| Formula | Space group | System | measured | Theory | Remark | Result |
|---|---|---|---|---|---|---|
| BaYSe2F | P4/mmm | (001) biaxial strain, ε = -3% | - | DFT (PBEsol) | - | volume per atom 25.0 Å³/atom |
| Mo | Cccm | - | Mo (Im-3m): volume = 15.59 Å³/atom (diffraction) | SOGGA | - | volume per atom 15.6 Å³/atom |
| In5As4Sb | R3m | +1.5% uniaxial strain along [11-20] | - | DFT-LDA | - | volume per atom 29.0 Å³/atom |
| Cd7S2Te5 | R3m | - | - | EV93 | - | calculated energy band gap 0.73 eV |
| cubic BaTiO3 | Pm-3m | - | - | HSE06 hybrid DFT | - | maximum phonon frequency at Γ (simulation cell) 771.2 cm⁻¹ |
| AgAuIn2 | Amm2 | on the lattice of AgZnIn2 | - | WC | doubtful | average Fermi velocity 11.20 10⁵ m/s |
| Be2Zn2Te3Se | Pm | - | - | r2SCAN meta-GGA | - | static dielectric constant ε0 9.3 |
| RuIn3 | P4_2/mnm | (110) biaxial strain, ε = +2% | - | PET-OMAD-S+D3(BJ) (machine-learned potential) | - | lowest Γ-point phonon frequency excluding acoustic modes (imaginary reported as negative) 47.83 cm⁻¹ |